DFT results

## iron(III) tantalate (FeTaO₄) [P2/c]
r²SCAN results
maximum local spin moment: 4.148 Bohr magnetons
total energy with respect to the P21/c structure: -40.49 meV per atom
experimental value: FeTaO4 (P42/mnm): ordered moment 2.96 μB (for Fe, 77 K)

## Eu₂FeO₃ [C2/c]
PBE+U results
maximum local spin moment: 6.740 Bohr magnetons

## G-phase Mg₆Ni₁₆Si₇
PBE results
maximum local spin moment: 0.000 Bohr magnetons

## Mn₂STe [P2₁/m], under uniaxial strain of -2.4% in the [001] direction
PBE results
maximum local spin moment: 4.045 Bohr magnetons
elastic strain energy: 3.198 meV per atom
uniaxial stress σ (positive in tension): -2.018 GPa

## lacunar spinel V₄GaS₈ [F4̄3m]
HSE06 results
maximum local spin moment: 1.426 Bohr magnetons
experimental value: V4GaS8 (rhombohedral lacunar spinel, R3m): ordered moment 0.22 μB (for V, 1.5 K, powder neutron diffraction)

## TiCoGe [P6̄2m], +1.5% (0001) biaxial strain
RPBE results
maximum local spin moment: 0.384 Bohr magnetons

## Hf2ZrVS8 [P-3m1]
PBE+D3(BJ) results
maximum local spin moment: 1.069 Bohr magnetons

## TlMnVF₇ [Cmcm]
PBE+U results
maximum local spin moment: 4.660 Bohr magnetons

## Na₂CrFeF₆ [C2/m]
HSE03 results
maximum local spin moment: 3.556 Bohr magnetons

## NiBrI [R3m], -1.5% biaxial strain in the (0001) plane
PBE+D3(BJ) results
maximum local spin moment: 1.250 Bohr magnetons
elastic strain energy: 3.585 meV per atom
average in-plane stress (σxx + σyy)/2 (tensile > 0): -1.533 GPa

## VNbO₄ [P2₁]
HSE06+D3(BJ) results
maximum local spin moment: 1.532 Bohr magnetons

## V3S4Se2 [P-3m1]
PBE+D2 results
maximum local spin moment: 0.054 Bohr magnetons